Computed values

According to PBEsol, hexagonal PtTe (No. 194) (pressure: 1 GPa) has an a-axis lattice constant of 4.212 Å, a cell parameter along the c axis of 5.522 Å, a calculated density of 12.63 g/cc, an average nearest-neighbor distance of 2.779 Å and a mean distance d_avg of the 8 nearest atoms from the Pt site of 2.788 Å. As measured, PtTe (NiAs type, P63/mmc) at ambient pressure has a = 4.138, c = 5.461 Å.
According to r2SCAN+rVV10, trigonal AlYBN₃ (No. 156) has a formation energy per atom of -0.87 eV/atom.
At the PBEsol level, orthorhombic Ti₃TaSi₄ (No. 47) (ε = +2% along [001], all other strain components zero) shows a density of states within about 0.2 eV of the Fermi energy of 0.565 states/eV per atom, a strain energy per atom of 4.207 meV per atom and a uniaxial stress (+ tensile, − compressive) of 5.125 GPa.
At the r2SCAN level, cubic Ti₂Ni (No. 225) shows a volume of 16.4 Å^3/atom. Experimentally, Ti2Ni (Fd-3m) has a volume of 15.11 Å³/atom (diffraction).
At the PBE level, monoclinic TiZrLaLiO₆ (No. 10) shows a B0 of 155 GPa.
At the r2SCAN level, tetragonal Al₅Cu₃Ni₂ (No. 123) (shear strain of +4.5% between the [001] and [100] directions) shows a density of states within about 0.2 eV of the Fermi energy of 0.214 states/eV per atom.
At the PBE level, LaTe (Fm-3m) (on the lattice of YTe) shows an average nearest-neighbor distance of 3.084 Å and a mean distance d_avg of the 6 nearest atoms from the La site of 3.084 Å.
At the PBE level, monoclinic ordered Ge₁.₅Si₁.₅N₄ (No. 6) (ε = +3% along [100], all other strain components zero) (remark: doubtful) shows a strain energy per atom of 10.14 meV per atom and a reciprocal of the direction-averaged inverse hole effective mass of 1.253 m₀.
At the PBEsol level, monoclinic ordered Hf₀.₂₅Ti₀.₇₅O₂ (No. 3) (-2% [001] uniaxial strain) shows a longest O–neighbour distance in the first coordination sphere of 2.168 Å and a mean strain normal to the load axis of 0.654 %.
According to r2SCAN, orthorhombic ordered W₀.₆Mo₀.₄Si₂ (No. 69) has an a-axis lattice constant of 4.540 Å, a b-axis length of 7.810 Å, a cell parameter along the c axis of 22.69 Å, a calculated density of 8.455 g/cc, an average nearest-neighbor distance of 2.586 Å and a minimum distance from Si to its nearest neighbors of 2.573 Å.
At the PBEsol level, La2TaNbN4 (P-6m2) (remark: doubtful: it includes the strain energy of another functional's geometry) shows a formation energy per atom of -1.35 eV/atom.
According to LDA, hexagonal LiO (P63/mmc) has a calculated minimum direct band gap of 2.133 eV. Experimentally, LiO (P63/mmc) has an optical gap of 3.0 eV (powder, 295 K, UV/Vis diffuse reflectance).
According to MS2, tetragonal CuAg (No. 123) (-1.5% [001] uniaxial strain) has a volume of 14.0 Å^3/atom.
According to PBEsol, monoclinic Cd₃Pd₃Sb₂ (No. 6) (biaxially strained by +2% in the (010) plane) has a volume of 19.5 Å^3/atom.
According to AM05, tetragonal GeBiAsTe₄ (No. 119) (at the lattice parameters of GeBiSbTe₄) (remark: doubtful) has a density of states within about 0.2 eV of the Fermi energy of 0.358 states/eV per atom.
According to PBE, MoCo (R-3m) has an a-axis lattice constant of 2.673 Å, a cell parameter along the c axis of 12.98 Å, a calculated density of 9.601 g/cc, an average nearest-neighbor distance of 2.658 Å, a minimum distance from Mo to its nearest neighbors of 2.658 Å and a longest Mo–neighbour distance in the first coordination sphere of 2.673 Å.